Computed values

Formula, Space group, Case, Functional, Remark, Result, experimental value
CaRhSb2, R3m, "(11-20) face, 8.5 Å film", HSE06, doubtful: it includes the strain energy of another functional's geometry, surface energy per unit area 0.7 J/m2, -
B3Ir, P-6m2, "point defect Va_B (q = 0) (4-fold site), 72-atom cell, Ir-rich", HSE06, doubtful: it includes the strain energy of another functional's geometry, E_form 0.3 eV, -
TbB6, Pm-3m, -, PBEsol, -, net magnetization 0.8 μ_B/atom, -
BaFeNiO8P2, R3, -, r²SCAN, -, D(E) averaged from about 0.4 eV below to about 0.4 eV above EF 0.347 states/eV per atom; DOS spin polarization near EF -100 %; highest spin magnetic moment among all atomic sites 3.677 μB; mixing enthalpy with respect to R-3 BaFe2P2O8 and R-3 BaNi2P2O8 30.91 meV/atom, -
ScIn3Al4N8, P3m1, "Ga substituting for In (site 3 of 3), 1 in 9", DD-RSH-CAM, -, calculated largest energy gap near the Fermi level 2.555 eV; calculated energy gap between occupied and unoccupied states 2.555 eV, -
RuYZn2, I4/mmm, "point defect Hg_Zn, 1 in 16", BLYP, -, D(E) averaged from about 0.4 eV below to about 0.4 eV above EF 0.378 states/eV per atom, -
Ca2InZn3, Cm, "(010) face, 4.5 Å film", HSE06, -, electron work function 3.2 eV, -
GdPtSi, I4_1md, "(110) face, 7.2 Å film", HISS, doubtful: it includes the strain energy of another functional's geometry, surface energy per unit area 1.4 J/m2, -
I6LaRbTl2, R3, "point defect Va_Tl (q = 0) (site 2 of 2), 30-atom cell", r²SCAN+D3(BJ)-ATM, -, calculated largest energy gap near the Fermi level 3.033 eV; calculated energy gap between occupied and unoccupied states 0.000 eV, -
Cu2HgS2Se2Sn, Fmm2, -, PET-OMat-S (machine-learned potential), -, heat of formation -0.3 eV per atom, -
MoPd3Pt3, -, "(0001) film, about 9 Å thick (on the ordered crystal's own axes), with Au for the outermost Pd", BEEF-vdW, -, electron work function 5.4 eV, -
AgBa2Sb4Zn3, P-4m2, -, HSE06, doubtful, D(E) averaged from about 0.4 eV below to about 0.4 eV above EF 0.235 states/eV per atom, -
Zr4GaPN2, P-6m2, "O substituting for N, 1 in 8", r²SCAN+D3(BJ)-ATM, -, D(E) averaged from about 0.4 eV below to about 0.4 eV above EF 0.318 states/eV per atom, -
InMn2O6Ta, R3, -, HISS, -, calculated largest energy gap near the Fermi level 4.626 eV; calculated energy gap between occupied and unoccupied states 4.626 eV; highest spin magnetic moment among all atomic sites 4.408 μB, -
RhSrZn, P4/nmm, "(100) face, 11.2 Å film", HSE03, doubtful, D(E) averaged from about 0.2 eV below to about 0.2 eV above EF 0.436 states/eV per atom, -
NbPtSi, Pnma, "point defect Ir_Pt, 1 in 8", r²SCAN, -, D(E) averaged from about 0.4 eV below to about 0.4 eV above EF 0.502 states/eV per atom, -
ordered Mg1.5Zn0.5Au, P4/mmm, "(101) face, 9.4 Å film", r²SCAN, -, average nearest-neighbor distance ⟨dNN⟩ 2.738 Å; geometric slab thickness excluding atomic radii 8.059 Å; minimum interatomic distance 2.665 Å, -
Au5Cu4, -, "(001) film, about 7 Å thick", LDA, -, D(E) averaged from about 0.2 eV below to about 0.2 eV above EF 0.241 states/eV per atom, -
Ca2GaP3Pt7, I-4m2, "point defect Va_Pt (q = 0) (site 1 of 4), 26-atom cell, from the pure elements", PBEsol, -, E_form 1.2 eV, -
AlPd2Sr, R-3m, "point defect La_Sr, 1 in 8", HSE06, -, D(E) averaged from about 0.4 eV below to about 0.4 eV above EF 0.386 states/eV per atom, -
vanadium diselenide, Cmce, "sheet, 4 layers", r²SCAN+D3(BJ), -, highest spin magnetic moment among all atomic sites 1.107 μB, -
Al2In3N2P3, Imm2, "(010) face, 3.8 Å film", HSE06, -, calculated VBM–CBM gap 1.3 eV, -
Ag5Pt3, P4/mmm, "(110) face, 9.9 Å film", rMS-RPBEl, doubtful: it includes the strain energy of another functional's geometry, surface energy per unit area 1.2 J/m2, -
BaMnFeAs2, I-4m2, "Cd substituting for Mn, 1 in 5", MACE-MPA-0 (machine-learned potential), -, substitution energy E_sub 1.2 eV, -
Pd4Ti4Zn, I4/mmm, "point defect Va_Pd (q = 0), 27-atom cell", optB88-vdW, -, D(E) averaged from about 0.4 eV below to about 0.4 eV above EF 1.009 states/eV per atom, -
Al4CoCu2, C2/m, "(100) face, 12.5 Å film", HISS, -, electron work function 4.2 eV, -
indium bismuthide, F-43m, -, MACE-MPA-0 (machine-learned potential), -, V/N 39 Å^3/atom, InBi (P4/nmm): volume 29.88 Å³/atom (diffraction)
AsBrHg3S4, P6_3mc, "point defect In_Hg, 1 in 12", PBEsol+D3(BJ), doubtful, net μ_spin per cell 0.067 μB; highest spin magnetic moment among all atomic sites 0.018 μB, -
Al2AuCu3, I4_1/amd, "(001) face, 11.5 Å film", PBEsol, doubtful, D(E) averaged from about 0.2 eV below to about 0.2 eV above EF 0.390 states/eV per atom, -
CoNiW2, C2/m, "(010) face, 4.2 Å film", PBEsol+DMFT, -, largest local d moment surviving at long times in the paramagnet 0.624 μB; maximum instantaneous local moment of a d shell 1.546 μB; quasiparticle mass enhancement factor m*/mb 1.626, -
NiO, I4/mmm, -, HSE06, -, calculated VBM–CBM gap 3.0 eV, NiO (Fm-3m): band gap 3.6 eV (direct)
L21 AlCo2Nb, -, "point defect Ga_Al, 1 in 8", PBEsol, "doubtful: the average over energy may be far from the value at the Fermi level itself, and can even change the other way", DOS spin polarization near EF 15.13 %, -